[DFT-LDA] ScInN2 (space group No. 10), V_In^{0} defect (site 1 of 2), periodic cell with 24 atoms: calculated maximum gap around the Fermi energy = 1.452 eV, calculated occupied-unoccupied gap = 0.000 eV
[r2SCAN meta-GGA] MgSiN2 (magnesium silicon nitride) (space group No. 166), Li_Mg defect, sublattice concentration 1/7: calculated maximum gap around the Fermi energy = 5.292 eV, calculated occupied-unoccupied gap = 0.000 eV [measured: undoped MgSiN2 (Pna21): band gap 5.6 eV (X-ray emission and absorption)]
[HSEsol] rhombohedral bismuth ferrite, Fe_Bi^{0} defect, periodic cell with 30 atoms: calculated maximum gap around the Fermi energy = 2.484 eV, calculated occupied-unoccupied gap = 2.484 eV, total magnetization of the cell = 5 μB, largest single-site spin moment (m_max) = 4.194 μB
[PBE0] Pb6SSe3Te2 (space group No. 156): calculated maximum gap around the Fermi energy = 1.523 eV, calculated occupied-unoccupied gap = 1.523 eV
[HSE06@PBE] InGa2N3 (space group No. 156), P_N defect (site 2 of 6), sublattice concentration 1/18: calculated maximum gap around the Fermi energy = 1.311 eV, calculated occupied-unoccupied gap = 1.311 eV
[RPBE] Ba2ZrSnO6 (space group No. 225): calculated maximum gap around the Fermi energy = 3.675 eV, calculated occupied-unoccupied gap = 3.675 eV [measured: BaZr0.5Sn0.5O3 (alloy, Pm-3m): band gap 4.2 eV (UV-vis diffuse reflectance at room temperature)]
[DFT-LDA] AlN (aluminum nitride): calculated maximum gap around the Fermi energy = 4.583 eV, calculated occupied-unoccupied gap = 4.583 eV [measured: band gap 6.2 eV (2H, 300 K)]
[B3LYP] SnSiO4 (space group Cmmm), under +1% of biaxial strain in the (001) plane ({001} on the underlying tetragonal axes): calculated maximum gap around the Fermi energy = 4.197 eV, calculated occupied-unoccupied gap = 4.197 eV
[DFT-LDA] TiSi5C6 (space group P3m1): calculated maximum gap around the Fermi energy = 1.023 eV, calculated occupied-unoccupied gap = 1.023 eV
[revPBE+D3] SiC (silicon carbide) (space group No. 156): calculated maximum gap around the Fermi energy = 1.776 eV, calculated occupied-unoccupied gap = 1.776 eV [measured: SiC (phase not stated): band gap 3.26 eV]
[GFN1-xTB (tight binding)] Si5Ge3 (space group No. 215): calculated maximum gap around the Fermi energy = 0.244 eV, calculated occupied-unoccupied gap = 0.244 eV
[GGA-PBE] spinel zinc gallate, Cu_Zn defect, sublattice concentration 1/4: calculated maximum gap around the Fermi energy = 1.516 eV, calculated occupied-unoccupied gap = 0.000 eV
[r2SCAN meta-GGA] Tl3NbSe4 (space group No. 217), Ti_Nb defect, sublattice concentration 1/4: calculated maximum gap around the Fermi energy = 2.228 eV, calculated occupied-unoccupied gap = 0.000 eV
[HSE06@PBE] ZrSn3S8 (space group No. 166), V_S^{0} defect (next to 3 Sn), periodic cell with 24 atoms: calculated maximum gap around the Fermi energy = 1.091 eV, calculated occupied-unoccupied gap = 1.091 eV
[GGA-PBE] alpha-NaFeO2-type potassium bismuth sulfide, Bi_K^{0} defect, periodic cell with 28 atoms: calculated maximum gap around the Fermi energy = 1.389 eV, calculated occupied-unoccupied gap = 0.000 eV [measured: undoped KBiS2 (R-3m): band gap 1.55 eV (powder, diffuse reflectance)]
[GGA-PBE] delafossite YCuO2 (space group No. 166), Pb_Cu defect, sublattice concentration 1/7: calculated maximum gap around the Fermi energy = 1.629 eV, calculated occupied-unoccupied gap = 0.000 eV [measured: undoped YCuO2 (phase not stated): optical gap 3.5 eV]
[HSE06@PBE] alpha-germanium telluride (space group No. 160): calculated maximum gap around the Fermi energy = 0.933 eV, calculated occupied-unoccupied gap = 0.933 eV [measured: band gap 0.6 eV (distorted rock salt)]
[HSE03] normal spinel zinc orthostannate: calculated maximum gap around the Fermi energy = 2.085 eV, calculated occupied-unoccupied gap = 2.085 eV
[r²SCAN+rVV10] BiSbO4 (bismuth antimonate) (space group No. 65), V_Bi^{0} defect, periodic cell with 24 atoms (remark: doubtful: the moment doesn't fit the electron count, so bands are partly filled on this k-mesh): calculated maximum gap around the Fermi energy = 1.260 eV, calculated occupied-unoccupied gap = 0.000 eV
[r2SCAN meta-GGA] cubic antiperovskite Na3OCl, V_O^{0} defect, periodic cell with 35 atoms: calculated maximum gap around the Fermi energy = 1.545 eV, calculated occupied-unoccupied gap = 1.545 eV
[GGA-PBEsol] TiSiC2 (space group P3m1), N substituting for C (site 3 of 6), 4.17% N: calculated maximum gap around the Fermi energy = 1.162 eV, calculated occupied-unoccupied gap = 0.000 eV
[PBE+D3] GaAl4As5 (space group No. 44): calculated maximum gap around the Fermi energy = 1.482 eV, calculated occupied-unoccupied gap = 1.482 eV
[HSE06@PBE] ZnS (zinc sulfide) (space group No. 8), V_S^{0} defect (site 4 of 5), periodic cell with 30 atoms: calculated maximum gap around the Fermi energy = 2.724 eV, calculated occupied-unoccupied gap = 2.724 eV [measured: undoped ZnS (phase not stated): band gap 3.7 eV (bulk)]
[PBE0+D3(BJ)] In4AlP3As2 (space group R3m): calculated maximum gap around the Fermi energy = 1.828 eV, calculated occupied-unoccupied gap = 1.828 eV
[PBE+D3(BJ)] PdBr2 (space group C2/c), Te substituting for Br, 4.17% Te: calculated maximum gap around the Fermi energy = 0.202 eV, calculated occupied-unoccupied gap = 0.202 eV
[GGA-PBE] SnSi4C5 (space group No. 160), N_C defect (site 3 of 5), dopant: N, 20%: calculated maximum gap around the Fermi energy = 0.898 eV, calculated occupied-unoccupied gap = 0.000 eV
[PBE0] demicheleite-(Cl) (BiSCl) (space group Pnma), neutral S interstitial, 24-atom cell: calculated maximum gap around the Fermi energy = 2.683 eV, calculated occupied-unoccupied gap = 2.683 eV [measured: undoped BiSCl (SbSI type, Pnma): band gap 1.89 eV]
[PBE0+D3(BJ)] Mg2GeSiN4 (space group Pc): calculated maximum gap around the Fermi energy = 5.578 eV, calculated occupied-unoccupied gap = 5.578 eV
[GGA-PBE] InAlN2 (space group I-42d), neutral N vacancy, 32-atom cell: calculated maximum gap around the Fermi energy = 1.496 eV, calculated occupied-unoccupied gap = 0.000 eV [measured: Al0.5In0.5N (alloy, wurtzite, P63mc): optical gap 2.56 eV (film, sputtered on sapphire, degenerate n-type 10^20-10^21 cm-3, Burstein-Moss shifted)]
[HSE06@PBE] Mg2SnSiN4 (space group No. 82), Sn_Si^{0} defect, periodic cell with 32 atoms: calculated maximum gap around the Fermi energy = 3.265 eV, calculated occupied-unoccupied gap = 3.265 eV
[PBE+D3] Si12CN15 (space group No. 6): calculated maximum gap around the Fermi energy = 2.861 eV, calculated occupied-unoccupied gap = 0.657 eV
[HSEsol] MgZnO2 (space group No. 160), V_Mg^{0} defect, periodic cell with 28 atoms: calculated maximum gap around the Fermi energy = 2.552 eV, calculated occupied-unoccupied gap = 0.000 eV, total magnetization of the cell = 2 μB, largest single-site spin moment (m_max) = 0.578 μB [measured: MgZnO2 (alloy, P63mc): band gap 4.5 eV (film)]